L10 FeNi in P4/mmm, -2% biaxial strain parallel to (001) by r2SCAN → calculated energy gap 0.0 eV
PtSSe in P-6m2, in the unit cell of MoSSe by HSE03 → calculated energy gap 0.0 eV
NbTaMgO6 in P-42_1m, +3% biaxial strain parallel to (100) by HSE06 → calculated energy gap 3.8 eV
Ga2PAs in Cm, -2% biaxial strain parallel to (100) by GW (G0W0 from PBE) → calculated energy gap 1.6 eV [measured: unstrained Ga2PAs (alloy, F-43m): band gap 2.0 eV (300 K)]
elpasolite FeKRb2F6 by PBEsol (remark: doubtful) → calculated energy gap 1.7 eV
tin(IV) oxide in P2_13 by HSEsol → calculated energy gap 3.9 eV [measured: SnO2 (P42/mnm): band gap 3.6 eV (n-type)]
MoWO6 in P6/mmm by PBE0@PBE → calculated energy gap 2.5 eV
W2ZnCdO8 in P2 by PBE0@PBE → calculated energy gap 5.4 eV
Ga2PSb in P-4m2 by B3LYP → calculated energy gap 1.3 eV
MgZnSe2 in P3m1 by HSE06@PBE → calculated energy gap 2.6 eV
Mo3Nb2Hf3N8 in Pm, [100] axis strained uniaxially by -1.5% by PBEsol → calculated energy gap 0.0 eV
TaKS3 in R3m, at a pressure of 6 GPa by PBE0 → calculated energy gap 1.4 eV